{"formula": "orthorhombic lead hafnate", "sg": "#46", "xc": "r²SCAN", "calculated lowest direct bandgap [eV]": 3.26, "experiment": "PbHfO3 (perovskite, Pbam): band gap = 3.4 eV (optical measurement)"}
{"formula": "trigonal STeTi", "sg": "#156", "xc": "r2SCAN+D4, for the best-conducting or the mean polarisation", "threshold energy for interband transitions to give ε″ = 1 (most conductive or averaged polarisation) [eV]": 0.43, "energy of the first plasmon for the polarisation of highest conductivity or averaged over polarisations [eV]": 5.86}
{"formula": "hexagonal BaIn2Mg3", "sg": "#191", "xc": "r²SCAN", "heat of formation [eV per atom]": -0.28}
{"formula": "Ge2TeSe", "sg": "R3m", "case": "temperature: 600, bands: hse06, carriers: holes, doping: 19", "xc": "r2SCAN's bands fitted to HSE06's (with spin-orbit coupling)", "bandgap of the input band structure (HSE06 with SOC) [eV]": 0.34}
{"formula": "hexagonal GaIrTh", "sg": "#189", "xc": "r²SCAN", "heat of formation [eV per atom]": -0.98}
{"formula": "Ba2(O2)F2", "sg": "C2/m", "xc": "HSE06", "calculated lowest direct bandgap [eV]": 5.03}
{"formula": "monoclinic bismuth magnesium titanate", "sg": "#14", "xc": "r²SCAN", "atomic volume [Å3/atom]": 12.1}
{"formula": "rhombohedral arsenic triselenide", "sg": "#166", "xc": "r²SCAN", "calculated density [g/cc]": 5.35, "formation energy with respect to competing phases [meV/atom]": 63, "atomisation energy per atom [eV per atom]": 2.74, "experiment": "As2Se3 (amorphous): density = 4.56 g/cm³; As2Se3 (phase not stated): cohesive energy = 2.93 eV per atom (heats of formation)"}